Benchmark for wurtzite CdSe (P63mc)

Transverse speed of sound: calculated: r2SCAN+D3(BJ) 1.602 km/s; PBE 1.664 km/s; revPBE 1.69 km/s; AM05 1.658 km/s; PBE+D3(BJ) 1.55 km/s; HSE06 1.715 km/s; revPBE+D3(BJ) 1.347 km/s; PBEsol 1.623 km/s; BLYP 1.698 km/s; LDA 1.625 km/s; r2SCAN 1.644 km/s; PBEsol+D3 1.544 km/s; PBE+D3 1.535 km/s; SevenNet-l3i5 (machine-learned potential) 1.578 km/s | lab: 1540 m/s, or 1.54 km/s (hexagonal, class 6mm, piezoelectrically stiffened shear mode v4D); 1.59 km/s
C44: calculated: PBE 12.71 GPa; SevenNet-l3i5+D3(BJ) (machine-learned potential) 10.2 GPa; PBE+rVV10L 11.66 GPa; r2SCAN 12.86 GPa; HSE06 13.99 GPa; MACE-MPA-0+D3(BJ) (machine-learned potential) 9.58 GPa; HSEsol 14.3 GPa; B3LYP 14.4 GPa; PBE0 14.2 GPa; SevenNet-l3i5 (machine-learned potential) 11.62 GPa; LDA 13.27 GPa; PBEsol 12.7 GPa; PBEsol+D3(BJ) 11.92 GPa; PBE+D4 11.41 GPa | lab: 13.17 GPa (hexagonal)
Lattice constant c: calculated: PBE+D3(BJ) 7.063 Å; r2SCAN 7.083 Å; r2SCANh 7.062 Å; rVV10 7.186 Å; BEEF-vdW 7.222 Å; LDA 6.951 Å; r2SCAN0 7.044 Å; optB88-vdW 7.136 Å; PBE 7.154 Å; LAK 7.203 Å; revTPSS 7.07 Å; HSE06 7.088 Å; PBE0 7.082 Å; PBEsol 7.03 Å | lab: 7.02 Å (hexagonal, single crystal); 7.01 Å (wurtzite, 298 K); 7.002 Å (wurtzite, 298 K, X-ray diffraction); 7.007 Å (wurtzite)
Electronic dielectric constant: calculated: r2SCAN+rVV10 and r2SCAN 6.36; HSE06 5.96; HSEsol 6.13; r2SCAN 6.37; PBEsol 7.88; PBE0 5.92; revPBE 7.51; r2SCAN+rVV10 with independent particles and r2SCAN+rVV10's gap, on the r2SCAN+rVV10 structure 6.63; LDA 8.19; PBE+D3 7.54; B3LYP 6.28; PBE 7.76; r2SCAN+rVV10 shifted to the HSE06 gap 6.08; r2SCAN0 5.61 | lab: 6.1 (wurtzite, directional average); 6; 6.2
Bulk modulus: calculated: vdW-DF3-opt2 48.9 GPa; PET-MAD-S 1.6 (machine-learned potential) 48.25 GPa; rev-vdW-DF2 47.9 GPa; PET-OMAD-S (machine-learned potential) 51.29 GPa; r2SCAN+rVV10, Reuss's bound at 300 K 53.1 GPa; LDA 58.15 GPa; HSE06 50.1 GPa; PBE0 50.6 GPa; PBEsol 52.13 GPa; SCAN 52.3 GPa; r2SCAN 51.51 GPa; PBE 45.08 GPa; PET-OMAD, Reuss's bound at 300 K, on a structure that the potential relaxed and DFT didn't 49.8 GPa; PBEsol+D3 58.26 GPa | lab: 55 GPa; 53.2 GPa (ultrasonics); 53 GPa (wurtzite)
C11: calculated: LAK 73.18 GPa; revPBE+D3 65.22 GPa; LDA 79.58 GPa; PBE 65.84 GPa; r2SCAN+rVV10 73.5 GPa; HSE06 73.1 GPa; PBE+SOC 65.39 GPa; AM05 71.73 GPa; r2SCAN+D4 73.6 GPa; PBEsol 72.98 GPa; SCAN -92.38 GPa; PBE0 73.7 GPa; PBE+D3(BJ) 68.49 GPa; vdW-DF-cx 68.8 GPa | lab: 74 GPa (hexagonal, class 6mm)
Mean speed of sound: calculated: r2SCAN+rVV10 1.79 km/s | lab: 1.831 km/s (polycrystal, 295 K, ultrasonic pulse-echo)
Poisson's ratio: calculated: revPBE 0.338; PBE 0.353; MACE-MPA-0+D3(BJ) (machine-learned potential) 0.379; HSE06 0.354; PBE0 0.354; rev-vdW-DF2 0.372; rVV10 0.374; PBEsol 0.37; PET-OMAD-S (machine-learned potential) 0.373; PBEsol+D3 0.389; HSEsol 0.363; LDA 0.376; r2SCAN 0.368; SevenNet-l3i5 (machine-learned potential) 0.366 | lab: 0.37; 0.38 (polycrystal, 295 K, from pulse-echo speeds of sound)
Volume: calculated: PBEsol+D3 27.11 Å³/atom; MACE-MPA-0+D3(BJ) (machine-learned potential) 28.96 Å³/atom; HSE06 29.01 Å³/atom; PBE0 28.98 Å³/atom; PBE 29.84 Å³/atom; MACE-MPA-0 (a learned potential that was trained on PBE), at its own relaxed structure and not DFT's 30.29 Å³/atom; bond-order (force field) 27.62 Å³/atom; vdW-DF-cx 28.45 Å³/atom; LDA 27.34 Å³/atom; BEEF-vdW 30.6 Å³/atom; r2SCAN 28.89 Å³/atom; LAK 30.48 Å³/atom; r2SCAN+rVV10, at 300 K with vibrations 28.52 Å³/atom; AM05 28.56 Å³/atom | lab: 28.05 Å³/atom (diffraction)
Debye temperature: calculated: MS2 177.1 K; MACE-MPA-0+D3(BJ) (machine-learned potential) 159 K; PBEsol 178.8 K; PBE+SOC 179.1 K; PBEsol+D3 173 K; HSE06 187 K; SevenNet-l3i5+D3(BJ) (machine-learned potential) 160.4 K; LDA 180.4 K; LAK 180.4 K; r2SCAN 179.8 K; MACE-MPA-0 (machine-learned potential) 169.6 K; PET-OMat-S (machine-learned potential) 186 K; r2SCAN+D3(BJ) 176.4 K; PBE 179.3 K | lab: 181 K; 180 K